Calculated properties

DFT (r2SCAN) predicts that Zn substituting for Si in TiGeSi [F222] (1 in 12) has a unit-cell edge length a of 4.915 Å, a lattice constant b of 8.442 Å, a c-axis lattice parameter of 8.670 Å, an average distance from the dopant site to its 10 nearest neighbors of 2.744 Å and a lattice volume change on a per-atom basis of 0.711 %. DFT (r2SCAN) gives cubic Cu$_{2}$Ni [Fm-3m] a unit-cell edge length a of 5.410 Å. DFT-PBE gives InAlN2 [Cm] a unit-cell edge length a of 11.01 Å, a lattice constant b of 3.328 Å and a c-axis lattice parameter of 9.471 Å. DFT-PBE predicts that P incorporated on the C sublattice (P$_\text{C}$) (site 1 of 2) in 4H-carborundum (1 of 16 replaced) has a unit-cell edge length a of 3.137 Å, a c-axis lattice parameter of 10.28 Å, an average distance from the dopant site to its 4 nearest neighbors of 2.182 Å and a lattice volume change on a per-atom basis of 3.738 %. DFT-PBEsol gives Ge incorporated on the As sublattice (Ge$_\text{As}$) (6-fold site) in monoclinic TaAs$_{2}$ (tantalum diarsenide) [C2/m] (dopant: Ge, 8.33%) a unit-cell edge length a of 9.360 Å, a lattice constant b of 3.343 Å, a c-axis lattice parameter of 7.774 Å, an average distance from the dopant site to its 6 nearest neighbors of 2.679 Å and a lattice volume change on a per-atom basis of -0.022 %. DFT-PBEsol gives Ga incorporated on the Ge sublattice (Ga$_\text{Ge}$) (site 2 of 4) in tetragonal CGe$_{3}$ [P-4m2] (dopant: Ga, 16.7%) a unit-cell edge length a of 3.530 Å and a c-axis lattice parameter of 10.85 Å. DFT-PBEsol gives NaCl-type yttrium monoselenide a unit-cell edge length a of 5.683 Å, a crystallographic density D$_{x}$ of 6.075 g/cc, an average distance from each atom to its closest neighbor of 2.841 Å and a mean interatomic distance between yttrium and its 6 nearest neighbouring atoms of 2.841 Å. Experimentally, it has a = 5.711 Å. DFT-PBE gives rhombohedral Cl$_{3}$GeI$_{3}$Tl$_{2}$ [R3m] a unit-cell edge length a of 7.895 Å, a c-axis lattice parameter of 18.40 Å, a crystallographic density D$_{x}$ of 4.856 g/cc, an average distance from each atom to its closest neighbor of 2.714 Å and a mean interatomic distance between thallium and its 12 nearest neighbouring atoms of 3.887 Å. DFT (r2SCAN) predicts that rhombohedral Br$_{3}$Cs$_{2}$I$_{3}$Zr [R3m] has a unit-cell edge length a of 8.164 Å and a c-axis lattice parameter of 19.66 Å. DFT-PBEsol predicts that orthorhombic Si$_{4}$TiV [Amm2] has a unit-cell edge length a of 3.551 Å, a lattice constant b of 3.453 Å, a c-axis lattice parameter of 13.01 Å, a crystallographic density D$_{x}$ of 4.396 g/cc, an average distance from each atom to its closest neighbor of 2.467 Å and a separation of the closest pair of atoms of 2.388 Å. DFT (r2SCAN) predicts that tetragonal lanthanum orthovanadate [I4$_{1}$/amd] has a unit-cell edge length a of 7.462 Å, a c-axis lattice parameter of 6.550 Å, a crystallographic density D$_{x}$ of 4.623 g/cc, an average distance from each atom to its closest neighbor of 1.841 Å and a separation of the closest pair of atoms of 1.716 Å. Experiment gives it a = 7.457, c = 6.548 Å (powder). PBE+D3(BJ) gives As substituting for S (next to 3 V) in WVS4 [P-6m2] (6.25% As) a unit-cell edge length a of 3.148 Å, a c-axis lattice parameter of 11.85 Å, an average distance from the dopant site to its 3 nearest neighbors of 2.503 Å and a lattice volume change on a per-atom basis of 0.198 %. DFT (r2SCAN) predicts that B incorporated on the C sublattice (B$_\text{C}$) (site 6 of 6) in trigonal C$_{6}$Si$_{5}$Sn [P3m1] (1 of 24 replaced) has a unit-cell edge length a of 3.165 Å, a c-axis lattice parameter of 15.67 Å, an average distance from the dopant site to its 4 nearest neighbors of 1.955 Å and a lattice volume change on a per-atom basis of 0.857 %. DFT-PBE predicts that Co incorporated on the Ni sublattice (Co$_\text{Ni}$) in CsCl-type nickel monoaluminide (1 of 16 replaced) has a unit-cell edge length a of 2.890 Å, an average distance from the dopant site to its 8 nearest neighbors of 2.496 Å and a lattice volume change on a per-atom basis of -0.223 %. DFT-PBE predicts that In incorporated on the Zn sublattice (In$_\text{Zn}$) (site 5 of 6) in monoclinic ordered Cd$_{0.25}$Zn$_{0.75}$O [Cm] (1 of 12 replaced) has a unit-cell edge length a of 12.45 Å, a lattice constant b of 3.376 Å, a c-axis lattice parameter of 11.82 Å, an average distance from the dopant site to its 4 nearest neighbors of 2.112 Å and a lattice volume change on a per-atom basis of 2.207 %. DFT-PBE predicts that tetragonal Pt$_{6}$SnZn [P4/mmm] has a unit-cell edge length a of 5.646 Å and a c-axis lattice parameter of 4.000 Å.